[hybrid DFT (HSE06)] chalcopyrite CuGaS₂ (remark: without LO-TO splitting): maximum zone-center phonon frequency (no LO-TO splitting) = 364 cm^-1 [experimental value: highest zone-centre phonon = 372 cm⁻¹ (chalcopyrite, Raman spectroscopy)]
[DFT (r2SCAN)] CsY₂TlSe₄ (cesium yttrium thallium selenide) in P6̄m2, [0001] axis strained uniaxially by +1% (remark: without LO-TO splitting): maximum zone-center phonon frequency (no LO-TO splitting) = 229 cm^-1
[PET-OMAD-S (machine-learned potential)] In₃Ga₂As₄Sb in R3m, 3 GPa (remark: without LO-TO splitting): maximum zone-center phonon frequency (no LO-TO splitting) = 265 cm^-1
[DFT (r2SCAN)] LaIrAs (lanthanum iridium arsenide) in I4₁md, (100) biaxial strain, ε = -1% (remark: without LO-TO splitting): maximum zone-center phonon frequency (no LO-TO splitting) = 248 cm^-1
[PET-OMat-S (machine-learned potential)] Ba₂Au intermetallic in P3̄m1 (remark: without LO-TO splitting): maximum zone-center phonon frequency (no LO-TO splitting) = 84 cm^-1
[DFT (r2SCAN)] TiRhCo₄ intermetallic in F4̄3m (remark: doubtful; without LO-TO splitting): maximum zone-center phonon frequency (no LO-TO splitting) = 358 cm^-1
[rVV10] NaH4WNS4 in I-4 (remark: without LO-TO splitting): maximum zone-center phonon frequency (no LO-TO splitting) = 3183 cm^-1
[PET-OMAD-S (machine-learned potential)] B₅N₃P₂ in Imm2 (remark: without LO-TO splitting): maximum zone-center phonon frequency (no LO-TO splitting) = 1040 cm^-1
[hybrid DFT (HSE06)] CuZnAs in P63mc (remark: without LO-TO splitting): maximum zone-center phonon frequency (no LO-TO splitting) = 231 cm^-1
[PET-OMat-S (machine-learned potential)] CaMgZn₂Al intermetallic in I4̄m2 (remark: without LO-TO splitting): maximum zone-center phonon frequency (no LO-TO splitting) = 266 cm^-1
[r2SCAN+D3(BJ)-ATM] CsK₄CuO₂Se in P4/mmm, [001] axis strained uniaxially by -1.5% (remark: without LO-TO splitting): maximum zone-center phonon frequency (no LO-TO splitting) = 658 cm^-1
[PET-OMat-S (machine-learned potential)] CoNiCuAl₂ intermetallic in P3m1 (remark: without LO-TO splitting): maximum zone-center phonon frequency (no LO-TO splitting) = 392 cm^-1
[SevenNet-0 (machine-learned potential)] ScPdNi₄ intermetallic in F4̄3m, [110] axis strained uniaxially by +1.5% (remark: without LO-TO splitting): maximum zone-center phonon frequency (no LO-TO splitting) = 332 cm^-1
[DFT (PBEsol)] TiCoNiAl intermetallic in F4̄3m (remark: without LO-TO splitting): maximum zone-center phonon frequency (no LO-TO splitting) = 339 cm^-1
[DFT (PBEsol)] Pt₆InGe (platinum indium germanide) in P4/mmm (remark: without LO-TO splitting): maximum zone-center phonon frequency (no LO-TO splitting) = 190 cm^-1
[DFT (PBEsol)] Zn2PtAg in Pmmm (remark: without LO-TO splitting): maximum zone-center phonon frequency (no LO-TO splitting) = 191 cm^-1
[DFT (r2SCAN)] In₄Al₂NSbAs₄ in Pm, [100] axis strained uniaxially by +1% (remark: without LO-TO splitting): maximum zone-center phonon frequency (no LO-TO splitting) = 491 cm^-1
[SevenNet-0 (machine-learned potential)] TaWTi intermetallic in Amm2 (remark: without LO-TO splitting): maximum zone-center phonon frequency (no LO-TO splitting) = 238 cm^-1
[DFT (PBEsol)] ZnRuAs (zinc ruthenium arsenide) in P4/nmm (remark: without LO-TO splitting): maximum zone-center phonon frequency (no LO-TO splitting) = 286 cm^-1
[DFT (r2SCAN)] RaPbSe₂ (radium lead selenide) in R3̄m (remark: without LO-TO splitting): maximum zone-center phonon frequency (no LO-TO splitting) = 140 cm^-1
[DFT (PBEsol)] KNaZn2P2 in P-3m1 (remark: without LO-TO splitting): maximum zone-center phonon frequency (no LO-TO splitting) = 337 cm^-1
[DFT (r2SCAN)] MgS (magnesium sulfide) in R3m (remark: without LO-TO splitting): maximum zone-center phonon frequency (no LO-TO splitting) = 418 cm^-1 [experimental value: MgS (Fm-3m): highest zone-centre phonon = 240 cm⁻¹ (infrared spectroscopy)]
[DFT (r2SCAN)] ordered VSi₀.₇₅Ge₀.₂₅ in R3 (remark: without LO-TO splitting): maximum zone-center phonon frequency (no LO-TO splitting) = 461 cm^-1
[DFT (r2SCAN)] RbYLuF₇ (rubidium yttrium lutetium fluoride) in Amm2 (remark: without LO-TO splitting): maximum zone-center phonon frequency (no LO-TO splitting) = 515 cm^-1
[DFT (PBEsol)] Mg₅CdO₆ (magnesium cadmium oxide) in P3̄m1 (remark: without LO-TO splitting): maximum zone-center phonon frequency (no LO-TO splitting) = 650 cm^-1
[DFT (PBEsol)] Be4ZrTi in Immm (remark: without LO-TO splitting): maximum zone-center phonon frequency (no LO-TO splitting) = 636 cm^-1
[DFT (PBEsol)] Fe₂CuAl₃ intermetallic in P4/mmm, [110] axis strained uniaxially by -1.5% (remark: without LO-TO splitting): maximum zone-center phonon frequency (no LO-TO splitting) = 370 cm^-1
[DFT (PBEsol)] ScIn₂Al intermetallic in P4/mmm (remark: without LO-TO splitting): maximum zone-center phonon frequency (no LO-TO splitting) = 243 cm^-1
[PET-OMat-S (machine-learned potential)] Ru₂Pt intermetallic in P6̄m2 (remark: without LO-TO splitting): maximum zone-center phonon frequency (no LO-TO splitting) = 279 cm^-1
[DFT (PBEsol)] Cd2Zn3Te5 in I-4m2 (remark: without LO-TO splitting): maximum zone-center phonon frequency (no LO-TO splitting) = 190 cm^-1
[AM05] HfPt₃B (hafnium platinum boride) in Pm3̄m, fixed HfRh₃B cell (remark: without LO-TO splitting): maximum zone-center phonon frequency (no LO-TO splitting) = 660 cm^-1
[PET-OMat-S (machine-learned potential)] PtCoO₂ (platinum cobalt oxide) in R3̄m, (101̄0) biaxial strain, ε = +1.5% (remark: without LO-TO splitting): maximum zone-center phonon frequency (no LO-TO splitting) = 667 cm^-1 [experimental value: unstrained PtCoO2 (delafossite, R-3m): highest zone-centre phonon = 728 cm⁻¹ (A1g, highest of Raman-active modes only, Raman scattering)]